chalcopyrite InAgTe2, -2.4% biaxial strain in the (100) plane, other dimensions held by GW (G0W0@HSE06) → calculated smallest direct gap 1.196 eV [observed: unstrained InAgTe2 (I-42d): smallest direct gap 1.12 eV (300 K, absorption)]
triclinic Sc4La3BiO12 (scandium lanthanum bismuth oxide) (P1), -1% biaxial strain in the (001) plane by r2SCAN+D3(BJ)-ATM → calculated smallest direct gap 3.877 eV
Zr3GeO8 (I-42m), -1% biaxial strain in the (110) plane by HSE12s → calculated smallest direct gap 6.206 eV
CdS (P42/mnm), -3.6% uniaxial strain along [110] by HSE06 → calculated smallest direct gap 1.907 eV [observed: unstrained CdS (wurtzite, P63mc): band gap 2.5 eV]
rhombohedral BaB2SnO6 (R-3) by HSE06 → calculated smallest direct gap 6.015 eV
trigonal TiPt3S8 (titanium platinum sulfide) (P-3m1) by LDA (remark: doubtful: the gap is so narrow that the bands may be crossed or inverted) → calculated smallest direct gap 0.256 eV
stannite SnZnAg2S4 by evGW@r2SCAN → calculated smallest direct gap 1.424 eV
foordite (Nb2SnO6) by HISS+SOC → calculated smallest direct gap 3.048 eV
Pb7S3Se4 (R3m) by r2SCAN → calculated smallest direct gap 0.655 eV
KGaSnS4 (I-4), +0.75% biaxial strain in the (001) plane by CAM-B3LYP → calculated smallest direct gap 6.159 eV [observed: unstrained KGaSnS4 (cubic, Pa-3): band gap 2.1 eV]
tetragonal Ga5P2As3 (I-4m2) by PBE0 → calculated smallest direct gap 2.400 eV [observed: GaAs0.6P0.4 (alloy, F-43m): band gap 1.91 eV (300 K)]
SnGe2Si3N8 (R-3m) by ωB97X → calculated smallest direct gap 8.464 eV
tetragonal PbFe2S4 (lead iron sulfide) (I4/m) by HSE03 → calculated smallest direct gap 1.995 eV, hole mass (harmonic mean over directions) 0.877 m_e, shear modulus (Hill average) 13.38 GPa, Young's modulus (Hill average) 31.92 GPa, largest spin moment on one atom 3.714 μB, Poisson's ratio (Hill average) 0.193
tetragonal InBa2O3Br (P4/nmm), -2% biaxial strain in the (001) plane by HSE06 → calculated smallest direct gap 4.018 eV
tetragonal Sr2GeO4 (I4/mmm) by RS-DDH → calculated smallest direct gap 5.741 eV
ReNCl4 (I4), at 2 GPa by HISS → calculated smallest direct gap 2.393 eV